Computed values

V₁₂P₇ (P-6) was studied in DFT-r2SCAN, where its formation energy equals -0.92 eV per atom.
Within DFT-r2SCAN, PtTl₂Te₃O₁₂ (R-3m) is found to have a formation energy of -0.97 eV per atom.
vanadium(III) fluoride (VF₃) (P2₁/c) was studied in r²SCAN+U, where its formation energy equals -3.15 eV per atom. When VF3 (R-3c) is measured, the formation enthalpy is -1297 kJ/mol, or -3.3606 eV/atom (298.15 K).
CaVNiP2 (I-4m2) was studied in DFT-r2SCAN, where its formation energy equals -0.97 eV per atom.
PtTbGe₂ (Immm) was studied in DFT-r2SCAN, where its formation energy equals -0.95 eV per atom.
Au₂AgSc₃ (P-3m1) was studied in DFT-r2SCAN, where its formation energy equals -0.67 eV per atom.
C₁₀H₁₄B₂Cl₄N₂O₄Pd (P-1) was studied in r²SCAN+rVV10, where its formation energy equals -0.57 eV per atom.
BiZrHfAs (P-6m2) was studied in DFT-r2SCAN, where its formation energy equals -0.85 eV per atom.
Np₅CeS₆ (C2/m) was studied in DFT-r2SCAN, where its formation energy equals -2.10 eV per atom.
Mo₆PaS₈ (R-3) was studied in DFT-r2SCAN, where its formation energy equals -1.02 eV per atom.
Within r²SCAN+rVV10, AuAsSe (P2₁/c) is found to have a formation energy of -0.08 eV per atom.
Within r²SCAN+rVV10, PaAcCa₂Sb₄ (P2/m) is found to have a formation energy of -1.09 eV per atom.
Within DFT-r2SCAN, PbTlCa₄N₂ (Amm2) is found to have a formation energy of -0.84 eV per atom.
V₂CrSr₃O₉ (P-3m1) was studied in r²SCAN+U, where its formation energy equals -2.89 eV per atom.
Within DFT-r2SCAN, Ir₂La₃Ge₇ (Cmmm) is found to have a formation energy of -0.75 eV per atom.
AlInCa₂ (Fm-3m) was studied in DFT-r2SCAN, where its formation energy equals -0.39 eV per atom.
InNi₃ (I4/mmm) was studied in DFT-r2SCAN, where its formation energy equals -0.02 eV per atom. In experiments on InNi3 (P63/mmc), the formation enthalpy is -46.93 kJ/mol (298.15 K, experimental value quoted from Schmid).
CuLiCO₃ (Ibca) was studied in DFT-r2SCAN, where its formation energy equals -1.44 eV per atom.
AlLiCs₂As₂ (Ibam) was studied in r²SCAN+rVV10, where its formation energy equals -0.80 eV per atom.
Pb₂TlLiCl₆ (R3) was studied in r²SCAN+rVV10, where its formation energy equals -1.47 eV per atom.
MoAg₂CsCl₈ (P-1) was studied in r²SCAN+U+rVV10, where its formation energy equals -1.07 eV per atom.
Sc4Ir2PdGa (R-3m) was studied in DFT-r2SCAN, where its formation energy equals -0.94 eV per atom.
IrNi₆Co₅ (Immm) was studied in DFT-r2SCAN, where its formation energy equals -0.01 eV per atom.
MoZn6 (Fm-3m) was studied in DFT-r2SCAN, where its formation energy equals -0.04 eV per atom.